* NiAs-type PtSn (P6₃/mmc): rev-vdW-DF2 volume 21.3 Å3/atom [observed: volume = 19.91 Å³/atom (diffraction)]
* NiTi₂ (Fm3̄m): DFT-PBEsol volume 16.0 Å3/atom [observed: NiTi2 (Fd-3m): volume = 15.11 Å³/atom (diffraction)]
* Cu₂InGaO₄ (P3̄m1), +1% uniaxial strain parallel to [0001]: MACE-MPA-0+D3(BJ) (machine-learned potential) volume 12.7 Å3/atom
* YPbAsI₂ (P6̄m2): optB88-vdW volume 45.2 Å3/atom
* wurtzite BN, -3% uniaxial strain parallel to [112̄0]: non-SCC DFTB (tight binding) volume 6.2 Å3/atom [observed: unstrained BN (F-43m): volume = 5.91 Å³/atom (diffraction)]
* Sn₄S₂SeTe (Pm), -1% biaxial strain parallel to (001): rev-vdW-DF2 volume 27.2 Å3/atom
* CdZn3S2Te2 (P-4m2), -1.6% biaxial strain in the (001) plane: DFT-PBE volume 25.6 Å3/atom
* RuIr₂Co (C2/m), +0.8% biaxial strain parallel to (001): MACE-MPA-0 (machine-learned potential) volume 13.7 Å3/atom
* GaAlN2 (P3m1), +1.6% biaxial strain in the (0001) plane: DFT-PBEsol volume 11.2 Å3/atom
* CuSO4 (Pnma): DFT-PBEsol volume 11.3 Å3/atom [observed: volume = 11.27 Å³/atom (100 K, diffraction)]
* LaYIn2O6 (P4/mmm): DFT-r2SCAN volume 13.9 Å3/atom
* WTiRh3Al7 (P312): PET-OMAD-S (machine-learned potential) volume 14.6 Å3/atom